Simulation summary

Task: estimate the r²SCAN result for a (101̄1)-oriented slab of W₃Te₄ (ca. 14 Å thick).
Answer: calculated bandgap 0.0 eV

Task: estimate the HSE result for a (010) slab of InAlSe₂ [#2] (t_film = 5.0 Å).
Answer: calculated bandgap 2.2 eV

Task: estimate the HSE result for a (110) slab of CaYRh₂ [#123] (t_film = 4.8 Å).
Answer: calculated bandgap 0.0 eV

Task: estimate the HSE result for a (112̄0) slab of MgPbSe₂ [#160] (t_film = 10.0 Å).
Answer: calculated bandgap 2.3 eV

Task: estimate the HSE result for Cs₃F₂Cl [#164].
Answer: calculated bandgap 6.3 eV

Q: What does optB86b-vdW give for a nanosheet of Mg₂SeI₂ [#164] (layer count 2)?
A: The calculated bandgap is 2.5 eV.

Task: estimate the GGA-PBEsol result for HgGa₂Te₂Se₂ [#1].
Answer: calculated bandgap 0.8 eV

Task: estimate the AM05 result for the (11-20) surface of SrAu3 [R-3m] (9.3 Å film).
Answer: calculated bandgap 0.0 eV

In the lab, ZrO2 (P21/c) shows a band gap of 5.5 eV.
Q: What does TASK give for rutile-type ZrO₂ [#136]?
A: The calculated bandgap is 4.9 eV.

Q: What does r²SCAN give for a (010)-oriented slab of Sc₆Au₅Ag (film thickness ~7 Å, {110}-oriented with respect to the parent cubic axes, Li in place of the outermost Au)?
A: The calculated bandgap is 0.0 eV.

Task: estimate the HISS result for a (010) slab of Pt₄Pd₃ [#71] (t_film = 7.8 Å).
Answer: calculated bandgap 0.0 eV

Task: estimate the GGA-PBEsol result for the (110) surface of VPd2Cu [P4/mmm] (5.8 Å film).
Answer: calculated bandgap 0.0 eV

Task: estimate the r2SCAN+SOC result for the (10-10) surface of CaPtSn [P-62m] (19.1 Å film).
Answer: calculated bandgap 0.0 eV

Task: estimate the mBEEF result for a (010) slab of Ti₃VC₂N₂ [#12] (t_film = 4.5 Å).
Answer: calculated bandgap 0.0 eV

Q: What does vdW-DF-C09 give for a (010) slab of MoRuGe₄ [#11] (t_film = 3.5 Å)?
A: The calculated bandgap is 0.0 eV.

Q: What does LDA (VWN) give for Mg₂AgGaSe₄ [#121]?
A: The calculated bandgap is 1.2 eV.

Q: What does PBEsol+DMFT give for CoPt3 [Pmmm]?
A: The calculated bandgap is 0.0 eV.

Q: What does HSE give for a (112̄0) slab of InSnBr₃ [#161] (t_film = 4.0 Å)?
A: The calculated bandgap is 3.7 eV.

Task: estimate the HISS+SOC result for a (010) slab of CsSnFBr₂ [#11] (t_film = 13.1 Å) (remark: doubtful: the cells may differ in a second way, such as a distortion that only some of them made, so their differences needn't come from the stated change).
Answer: calculated bandgap 4.2 eV

Task: estimate the PBEsol+DMFT result for W₂Ru₂CoPdSi₆ [#42].
Answer: calculated bandgap 0.0 eV

In the lab, Li3VO4 (Pmn21) shows an optical gap of 3.87 eV (single crystal, UV-visible transmission edge).
Task: estimate the B1WC result for Li₃VO₄ [#13].
Answer: calculated bandgap 3.7 eV

Q: What does rev-vdW-DF2 give for Ge₃AsO₄F₃ [#146]?
A: The calculated bandgap is 3.7 eV.

Task: estimate the PBEsol+DMFT result for a (110) slab of Ba₂CaFeO₆ [#225] (t_film = 11.5 Å).
Answer: calculated bandgap 0.0 eV

Q: What does GGA-PBEsol give for a (112̄0) slab of Lu₂Te₃ [#148] (t_film = 3.7 Å)?
A: The calculated bandgap is 1.0 eV.

Measurements on PbSe0.5Te0.5 (alloy, Fm-3m) find a band gap of 0.3 eV (300 K, optical gap).
Q: What does HSE give for Pb2SeTe [I41/amd]?
A: The calculated bandgap is 0.8 eV.

Task: estimate the HSE result for MgLaPt₄Al₂ [#166].
Answer: calculated bandgap 0.0 eV

Task: estimate the HSE result for a (110) slab of Cs₄CrTe₄ [#121] (t_film = 21.2 Å) (remark: doubtful: the step to a band edge, which was taken from another method's bands, may not hold here).
Answer: calculated bandgap 1.1 eV

Task: estimate the HISS result for a (100)-oriented slab of RuAl₈ (film thickness ~13 Å, {110}-oriented with respect to the parent cubic axes, Ti in place of the outermost Al).
Answer: calculated bandgap 0.0 eV

Task: estimate the HSEsol result for a (110) slab of WCu₄Al₃ [#123] (t_film = 3.9 Å).
Answer: calculated bandgap 0.0 eV

Q: What does optPBE-vdW give for the (100) surface of CaCo2Sb2 [I4/mmm] (8.5 Å film)?
A: The calculated bandgap is 0.0 eV.

Q: What does HSE give for Mo₂SeTe₃ [#12]?
A: The calculated bandgap is 1.1 eV.

Task: estimate the rVV10 result for PdCo₂Ta₄Se₁₂ [#12].
Answer: calculated bandgap 0.0 eV